Calculated properties

Crystal; Space group; Functional; Remark; Cell volume per atom [Å^3/atom]; experimental value
trigonal S; No. 152; LDA; doubtful: it relaxed to a cell whose proportions differ from the given one's by over 8%; 20.9; S (Fddd): volume 25.76 Å³/atom (298 K, diffraction)
rhombohedral Ge4STe3; No. 160; OFR2; -; 25.5; -
tetragonal Ag4FeSc5; No. 123; MS1; -; 19.0; -
tetragonal Fe2LaBaO6; No. 123; PBEsol; -; 11.6; -
tetragonal PtRhFe; No. 107; MS-B86bl; not the ground state; 13.6; -
hexagonal Al3Ni; No. 194; rSCAN; -; 14.1; -
rhombohedral CuCo4Ti3; No. 166; PET-OMat-S (machine-learned potential); -; 12.5; -
rhombohedral PtPd2CoTe6; No. 148; r2SCAN+rVV10; -; 22.8; -
tetragonal Pd4Rh5; No. 139; PBEsol; -; 14.0; -
tetragonal Ni4Ta3; No. 139; PBEsol; -; 13.5; -
KAlSeTe; I212121; PET-OMat-S (machine-learned potential); -; 33.9; -
tetragonal LiPbSeF; No. 129; r²SCAN; -; 19.1; -